First-principles data

Formula	Symmetry	Case	expt.	Functional	Result
zincblende cadmium telluride	F-43m	under 1.5 GPa	CdTe (F-43m) at ambient pressure: hole mobility 100 cm²/(V s) (295 K); CdTe (zinc blende, F-43m) at ambient pressure: electron mobility 1000 cm²/(V s) (approximate)	PBEsol on HSE06 bands+SOC	orientation-averaged electron mobility at 300 K 1338 cm2/V·s; hole mobility at 300 K averaged over x, y and z 118.5 cm2/V·s
AlBNAs	R3m	biaxial ε∥ = -3%, (0001) plane	-	PBEsol on HSE06 bands+SOC	orientation-averaged electron mobility at 300 K 414.5 cm2/V·s; μn (∥ strain plane, avg., 300 K) 374.6 cm2/V·s; out-of-plane electron mobility at 300 K under in-plane strain 494.4 cm2/V·s
rutile GeO2	P42/mnm	at 3 GPa	-	PBEsol on HSE06 bands+SOC	orientation-averaged electron mobility at 300 K 394.8 cm2/V·s; electron mobility perpendicular to the c axis at 300 K 345.3 cm2/V·s; 300 K electron mobility along the crystallographic c-axis 493.8 cm2/V·s
CuAu-I Ga0.5Al0.5As	-	-	-	PBEsol on HSE06 bands+SOC	orientation-averaged electron mobility at 300 K 1366 cm2/V·s; electron mobility perpendicular to the c axis at 300 K 1316 cm2/V·s; 300 K electron mobility along the crystallographic c-axis 1467 cm2/V·s; electron mobility μe in the loading direction at T = 300 K 1467 cm2/V·s; average electron mobility perpendicular to the stress at 300 K 1316 cm2/V·s; hole mobility at 300 K averaged over x, y and z 226.4 cm2/V·s
2H-silicon carbide	P63mc	biaxial ε∥ = +0.5%, (10-10) plane	unstrained SiC (hexagonal polytype, listed as wurtzite, P63mc): electron mobility 400 cm²/(V s) (300 K); unstrained SiC (phase not stated): hole mobility 40 cm²/(V s) (300 K, drift mobility, purest material)	PBEsol on HSE06 bands+SOC	orientation-averaged electron mobility at 300 K 1584 cm2/V·s; μn (∥ strain plane, avg., 300 K) 1729 cm2/V·s; out-of-plane electron mobility at 300 K under in-plane strain 1293 cm2/V·s; hole mobility at 300 K averaged over x, y and z 209.6 cm2/V·s; hole mobility at 300 K averaged over directions in the strained plane 139.4 cm2/V·s; μh,⊥ (⊥ to strained plane, T = 300 K) 349.9 cm2/V·s
2H-tin disulfide	-	biaxial ε∥ = -1%, (0001) plane	unstrained SnS2 (P-3m1): electron mobility 51.5 cm²/(V s) (295 K, Hall mobility, highest value in a review's table)	PBEsol on HSE06 bands+SOC	orientation-averaged electron mobility at 300 K 73.74 cm2/V·s; μn (∥ strain plane, avg., 300 K) 80.20 cm2/V·s; out-of-plane electron mobility at 300 K under in-plane strain 60.80 cm2/V·s; hole mobility at 300 K averaged over x, y and z 12.29 cm2/V·s; hole mobility at 300 K averaged over directions in the strained plane 7.510 cm2/V·s; μh,⊥ (⊥ to strained plane, T = 300 K) 21.84 cm2/V·s
Zn2SSe	P3m1	-	-	PBEsol on HSE06 bands+SOC	orientation-averaged electron mobility at 300 K 490.4 cm2/V·s; electron mobility perpendicular to the c axis at 300 K 484.9 cm2/V·s; 300 K electron mobility along the crystallographic c-axis 501.5 cm2/V·s; μn (∥ strain plane, avg., 300 K) 484.9 cm2/V·s; out-of-plane electron mobility at 300 K under in-plane strain 501.5 cm2/V·s; hole mobility at 300 K averaged over x, y and z 76.98 cm2/V·s
GaAlN2	R3m	+0.5% uniaxial strain along [1-100]	Al0.5Ga0.5N (alloy, P63mc): electron mobility 33.6 cm²/(V s) (film, doped, 1.4e+18 carriers per cm³, 295 K, Hall mobility, van der Pauw Hall effect); Al0.5Ga0.5N (alloy, wurtzite, P63mc): hole mobility 2.7 cm²/(V s) (film, 2.2e+17 carriers per cm³, p-type, Mg-doped, on AlN/sapphire template)	PBEsol on HSE06 bands+SOC	orientation-averaged electron mobility at 300 K 1358 cm2/V·s; electron mobility μe in the loading direction at T = 300 K 1350 cm2/V·s; average electron mobility perpendicular to the stress at 300 K 1362 cm2/V·s; hole mobility at 300 K averaged over x, y and z 69.95 cm2/V·s; μp (∥ stress, 300 K) 61.28 cm2/V·s; average μh normal to the stress axis at 300 K 74.28 cm2/V·s
NaCl-type strontium telluride	-	biaxial ε∥ = +1.2%, (110) plane	-	PBEsol on HSE06 bands+SOC	orientation-averaged electron mobility at 300 K 67.11 cm2/V·s; μn (∥ strain plane, avg., 300 K) 67.05 cm2/V·s; out-of-plane electron mobility at 300 K under in-plane strain 67.22 cm2/V·s; hole mobility at 300 K averaged over x, y and z 53.52 cm2/V·s; hole mobility at 300 K averaged over directions in the strained plane 47.01 cm2/V·s; μh,⊥ (⊥ to strained plane, T = 300 K) 66.56 cm2/V·s
ordered AlAs0.5Sb0.5	P-4m2	biaxial ε∥ = -0.75%, (001) plane	-	PBEsol on HSE06 bands+SOC	orientation-averaged electron mobility at 300 K 1443 cm2/V·s; μn (∥ strain plane, avg., 300 K) 1477 cm2/V·s; out-of-plane electron mobility at 300 K under in-plane strain 1376 cm2/V·s
zincblende gallium arsenide	F-43m	uniaxial [110] strain of +1.2%	GaAs (F-43m): hole mobility 380 cm²/(V s) (300 K, impurity concentration 1e14 cm-3); unstrained GaAs (F-43m): electron mobility 8800 cm²/(V s) (low-field)	PBEsol on HSE06 bands+SOC	orientation-averaged electron mobility at 300 K 9614 cm2/V·s; electron mobility μe in the loading direction at T = 300 K 9515 cm2/V·s; average electron mobility perpendicular to the stress at 300 K 9664 cm2/V·s; hole mobility at 300 K averaged over x, y and z 527.5 cm2/V·s; μp (∥ stress, 300 K) 303.1 cm2/V·s; average μh normal to the stress axis at 300 K 639.7 cm2/V·s
antifluorite beryllium carbide	-	biaxial ε∥ = +1.6%, (001) plane	-	PBEsol on HSE06 bands+SOC	orientation-averaged electron mobility at 300 K 2118 cm2/V·s; μn (∥ strain plane, avg., 300 K) 2696 cm2/V·s; hole mobility at 300 K averaged over x, y and z 1063 cm2/V·s; hole mobility at 300 K averaged over directions in the strained plane 1210 cm2/V·s; μh,⊥ (⊥ to strained plane, T = 300 K) 768.3 cm2/V·s